Computed values

At the DFT-PBE level, Sr2SnTiO6 (No. 99) shows a formation enthalpy of -2.67 eV per atom.
According to PBE+D3(BJ), BaS2 (No. 65) has a calculated band-gap energy of 0.97 eV. Measurements on BaS2 (C2/c) find an optical gap of 2.7 eV (give or take 0.1, taken as an indirect gap, at room temperature, from a Tauc plot of transmittance, on a polycrystalline film).
At the DFT-PBE level, PtNi2Si6 (No. 164) shows a formation enthalpy of -0.34 eV per atom.
At the AM05 level, 33R-SiC (R3m) (+1.6% uniaxial strain along [0001]) shows a conduction-band effective mass of 0.49 m_0. Measurements on unstrained SiC (6H, P63mc) find an electron mass of 0.69 m_e.